With DFT (PBEsol), we obtain for Zr2Hf2C (P-3m1) a volume of 18.6 Å³/atom.
With DFT-LDA, we obtain for Mg4SiGeO8 (F-43m) a volume of 9.4 Å³/atom.
With r2SCAN+D3(BJ)+SOC, we obtain for ThCr2Si2-type Rh2BaAs2 (I4/mmm) a volume of 21.0 Å³/atom.
Calculations on ordered CdSn0.5Si0.5As2 (I-4) with PBEsol+D3(BJ) yield an energy of formation of -0.03 eV/atom.
With WC, we obtain for HgMg2P2 (P3m1) (remark: doubtful: the gap is so narrow that the bands may be inverted) a hole mass (harmonic mean over directions) of 0.333 m_e.
With DFT (PBEsol), we obtain for Y4AsP2Te (Cmmm) (on the lattice of Sc4AsP2Te) (remark: without LO-TO splitting) a top optical phonon of 336 cm-1.
Calculations on ZnPtC4N4 (P42/mcm) with PET-MAD-S 1.6 (machine-learned potential) yield a volume of 19.4 Å³/atom.
In experiments on In0.5Ga0.5Sb (alloy, F-43m), the band gap is 0.34 eV. Calculations on ordered In0.5Ga0.5Sb (P3m1) with PBEsol0 yield a calculated band gap of 0.70 eV.
Calculations on Pt3Ga (R-3m) with mBEEF yield a density of states within about 0.4 eV of the Fermi level of 0.498 states/eV per atom.
Calculations on SrO2 (strontium peroxide) (Cmcm) (-3% uniaxial strain along [100]) with r2SCAN+D4 yield a lowest optical phonon at the zone centre (negative if imaginary) of 74.00 cm⁻¹, a mean electronic relative permittivity of 2.688 and a long-wavelength refractive index (mean over directions) of 1.639.
With DFT (r2SCAN), we obtain for Mn2Sr2BaO8 (R3m) a volume of 14.4 Å³/atom.
Calculations on ordered Hg0.75Mg0.25S0.25Se0.75 (Pm) with DFT (r2SCAN) (remark: doubtful: the gap is so narrow that the bands may be inverted) yield a hole mass (harmonic mean over directions) of 0.079 m_e.
With DFT (PBEsol), we obtain for PbRhHfLi (F-43m) a lowest optical phonon at the zone centre (negative if imaginary) of 130.7 cm⁻¹, a mean electronic relative permittivity of 19.22, a long-wavelength refractive index (mean over directions) of 4.384 and a birefringence (extraordinary less ordinary index) of 0.000.
Calculations on ordered Mg0.4Hg0.6S (R-3m) with DFT (r2SCAN) yield a volume of 19.8 Å³/atom.
Calculations on Co2ZrP2 (P-3m1) (+2% uniaxial strain along [11-20]) with MACE-MPA-0 (machine-learned potential) yield a lowest optical phonon at the zone centre (negative if imaginary) of 141.4 cm⁻¹.
With rVV10, we obtain for ordered Hf0.2Zr0.8Se2 (P-3m1) (+2% uniaxial strain along [11-20]) a volume of 26.3 Å³/atom.
With DFT (r2SCAN), we obtain for Hg2OS (Cm) a calculated band gap of 0.00 eV.
Calculations on InCu4Sn (F-43m) with DFT (r2SCAN) yield a lowest optical phonon at the zone centre (negative if imaginary) of 60.43 cm⁻¹.
With BLYP, we obtain for KI2 (C2/m) a volume of 59.6 Å³/atom.
With hybrid DFT (HSE06), we obtain for ordered Hf1.5Zr0.5CN (P-6m2) a density of states within about 0.2 eV of the Fermi level of 0.200 states/eV per atom.
With PET-OMat-S (machine-learned potential), we obtain for GaCu2CaSi (I4mm) a lowest optical phonon at the zone centre (negative if imaginary) of 76.88 cm⁻¹.
When CaH2 (Pnma) is measured, the volume is 12.25 Å³/atom (150 K, diffraction). Calculations on CaH2 (calcium hydride) (Fm-3m) with DFT-LDA yield a volume of 12.4 Å³/atom.
Calculations on InPt2CdBa (F222) with SevenNet-l3i5 (machine-learned potential) yield an elastic constant C44 of 20.96 GPa, a Poisson's ratio (Hill average) of 0.385, a longitudinal speed of sound in a polycrystal of 3.116 km/s, a transverse speed of sound in a polycrystal of 1.349 km/s and an elastic Debye temperature of 155.5 K.
Calculations on MgCdSe2 (Cm) with HISS yield a volume of 27.3 Å³/atom.